Calculated properties

Task: estimate the revTPSS result for Co2Ni3 in I4/mmm.
Answer: calculated energy band gap 0.0 eV

Task: estimate the DFT-PBEsol result for TaMoN in P4/nmm (at p = 3 GPa).
Answer: volume per atom 12 Å3/atom
In the lab, TaMoN (P4/nmm) at ambient pressure shows a volume of 12.34 Å³/atom (diffraction).

Task: estimate the DFT-r2SCAN result for CrRhPd6 in P4/mmm (remark: doubtful).
Answer: density of states N(E) averaged over approximately EF ± 0.4 eV 1.339 states/eV per atom and maximum site-projected spin moment 3.448 μ_B

Q: What does MN15-L give for L12 Fe3Ga (uniaxial strain ε = -1.5% along [111])?
A: The density of states N(E) averaged over approximately EF ± 0.2 eV is 0.585 states/eV per atom, the average electron speed at the Fermi level is 3.630 10⁵ m/s, the spin polarisation near the Fermi level is -45.88 % and the maximum site-projected spin moment is 2.717 μ_B.
In the lab, unstrained Fe3Ga (Fm-3m) shows an ordered moment of 2.18 μB (for Fe, 298 K, site D).